Simulation summary

Q: What does B3LYP give for La2MgTiO6 in P21/c (on the r2SCAN structure)?
A: The calculated band gap is 5.21 eV.

Q: What does HSE06 give for LuNi2B2C in I4/mmm?
A: The elastic constant C33 is 283 GPa, the elastic constant C44 is 65.1 GPa and the elastic constant C66 is 135 GPa.
Experiment gives it a C33 of 306.8 GPa (77 K, ultrasonic phase method), a C44 of 59.7 GPa (77 K, ultrasonic phase method) and a C66 of 157.1 GPa (77 K, ultrasonic phase method).